Calculated properties

GGA-PBEsol predicts that Hf₃Co₄Zn (space group R3̄m) has a transverse acoustic velocity v_T in polycrystalline form of 2.335 km/s and a Θ_D (elastic) of 322.2 K.
GGA-PBEsol predicts that Ba₃Y₄O₉ (space group R3̄) has a volume of 16.7 A^3/atom.
MS1 predicts that A15 Nb3Pt (space group Pm-3n) has an E_f of -0.49 eV per atom.
GGA-PBEsol gives Na3SeO4F (space group P-43m) an electron effective mass of 0.57 m₀.
r²SCAN predicts that TiNiGe (space group Pnma) ([010] axis strained uniaxially by -1%) has a d_max from Ge to its first coordination shell of 2.668 Å and an average transverse strain of 0.314 %.
DFT-LDA predicts that Ni₃Ga₂Zn (space group P3̄m1) has an average DOS within approximately ±0.2 eV of the Fermi level of 0.471 states/eV per atom.
GGA-PBEsol predicts that ReAlSi (space group P4/nmm) has a calculated VBM–CBM gap of 0.37 eV.
r²SCAN predicts that Ti₄TaCo₃ (space group P4/mmm) ([110] axis strained uniaxially by +0.8%) has a unit-cell parameter a of 3.003 Å, a cell length c of 12.46 Å, a crystallographic density D_x of 8.118 g/cc, an average nearest-neighbor distance ⟨d_NN⟩ of 2.587 Å, a shortest Ti–neighbor distance in the first coordination shell of 2.530 Å and a d_max from Ti to its first coordination shell of 3.003 Å.
PET-MAD-S 1.6 (machine-learned potential) gives chromium heminitride (space group P6₃/mmc) (remark: without LO-TO splitting) a highest optical phonon frequency at Γ of 587 cm-1.
PET-MAD-S 1.6 (machine-learned potential) predicts that SrAlGaPo₄ (space group I222) has a transverse acoustic velocity v_T in polycrystalline form of 1.418 km/s and a Θ_D (elastic) of 142.4 K.
rVV10 predicts that Hf₂NbSe₂Te₄ (space group P3m1) has a single-crystal elastic constant C33 of 45.27 GPa, a single-crystal elastic constant C44 of 13.84 GPa and a ν_VRH of 0.228.
mBJ predicts that MgO (space group Cmc21) has a calculated VBM–CBM gap of 5.79 eV. In experiments on MgO (magnesia, Fm-3m), the band gap is 7.8 eV.
r²SCAN predicts that ditantalum pentoxide (space group C2/m) (ε_biax = -2% in the (100) plane) has a lowest ω_opt(Γ) (< 0 if imaginary) of 62.69 cm-1, an average ε_∞ of 3.591 and a mean long-wavelength refractive index of 1.895. Experimentally, unstrained Ta2O5 (phase not stated) has an electronic permittivity of 4.8 and a refractive index of 2.28 (at 400 nm).
DFT-LDA gives Al₃InN₂PAs (space group Pmm2) (remark: doubtful: it includes the strain energy of another functional's geometry) an energy relative to the composition-weighted average of In₄N₂PAs and Al₄N₂PAs in their Pmm2 forms of -7.083 meV atom⁻¹.
SOGGA11-X gives GaAl₂P₃ (space group I4̄m2) (remark: doubtful: the pseudopotential, basis or grid may have caused an error) a calculated direct band gap of 4.345 eV.
HSE predicts that ordered Mg₀.₆₂₅Cd₀.₁₂₅Zn₀.₂₅O (space group P4/mmm) (at p = 2.5 GPa) has a calculated VBM–CBM gap of 2.51 eV.
HISS gives AgTe₂S (space group Cm) an average DOS within approximately ±0.2 eV of the Fermi level of 0.265 states/eV per atom and an average electron speed at the Fermi level of 5.409 10⁵ m/s.
r²SCAN predicts that KRbZrClI3Br2 (space group P1) has an avg. distance from K to its 10 NNs of 3.819 Å.
r²SCAN gives BaAgP (space group P6₃/mmc) (remark: without LO-TO splitting) a highest optical phonon frequency at Γ of 217 cm-1.
HSE gives PbSnSSe (space group R3m) (ε_biax = +2.4% in the (0001) plane) (remark: doubtful: the cells may differ in a second way, such as a distortion that only some of them made, so their differences needn't come from the stated change) a calculated VBM–CBM gap of 0.25 eV.
HSE predicts that LaRu₂Al₂ (space group I4/mmm) (at the lattice parameters of LaRu₂Ga₂) has a calculated VBM–CBM gap of 0.00 eV.
DFT-LDA gives ordered Cd₀.₂Mg₀.₂Zn₀.₆S₀.₂Te₀.₈ (space group Cm) an electron effective mass of 0.09 m₀.
r2SCAN+rVV10 predicts that body-centered cubic vanadium metal (+1.5% strain along the [111] axis, no transverse cell relaxation) has an average DOS within approximately ±0.2 eV of the Fermi level of 1.707 states/eV per atom, an average electron speed at the Fermi level of 4.062 10⁵ m/s, an intraband plasma frequency ω_p (isotropic average) of 8.119 eV, an in-plane Drude plasma frequency of 8.095 eV, a c-axis Drude plasma frequency of 8.168 eV and a directionally averaged resistivity–mean free path product of 3.553 10⁻¹⁶ Ω m². As measured, unstrained V (Im-3m) has a plasma energy of 5.29 eV (from infrared Drude fit, optical), a plasma energy of 5.2 eV and a plasma energy of 5.16 eV (Drude fit by eye to infrared optical constants).
WC predicts that CdAl₄Sb₄S (space group R3m) has an electron effective mass of 0.12 m₀.